First-principles data

Task: estimate the r2SCAN result for TiPd3In2 (P-3m1).
Answer: mean atomic volume 16.8 Å^3/atom

Q: What does r2SCAN give for NdIrSi₃ (No. 107)?
A: The mean atomic volume is 17.7 Å^3/atom.

Task: estimate the r2SCAN result for La3Th (P4/mmm).
Answer: mean atomic volume 35.6 Å^3/atom

Q: What does r2SCAN give for HfNb₄Mo (No. 164)?
A: The mean atomic volume is 18.1 Å^3/atom.

Task: estimate the r2SCAN+rVV10 result for antifluorite K₂PtCl₆ (No. 225).
Answer: mean atomic volume 25.0 Å^3/atom
Measurements on it find a volume of 25.08 Å³/atom (22 K, diffraction).

Q: What does r2SCAN give for ThCr2Si2-type YIr₂Si₂?
A: The mean atomic volume is 16.4 Å^3/atom.
Experimentally, YIr2Si2 (P4/nmm) has a volume of 16.12 Å³/atom (293 K, diffraction).

Q: What does r2SCAN give for CaMnZnP₂ (No. 11)?
A: The mean atomic volume is 19.2 Å^3/atom.

Q: What does r2SCAN give for Heusler Ni₂TiAl?
A: The mean atomic volume is 12.5 Å^3/atom.

Q: What does optB86b-vdW give for GeBr₂ (No. 58)?
A: The mean atomic volume is 29.4 Å^3/atom.
As measured, GeBr2 (P21/c) has a volume of 30.49 Å³/atom (diffraction).

Q: What does r2SCAN give for CaNi₂Si₂ (No. 139)?
A: The mean atomic volume is 15.1 Å^3/atom.

Q: What does r2SCAN+rVV10 give for In₃Si₂H₂S₃ (No. 11)?
A: The mean atomic volume is 22.6 Å^3/atom.

Q: What does r2SCAN+rVV10 give for WP₂H (No. 166)?
A: The mean atomic volume is 14.7 Å^3/atom.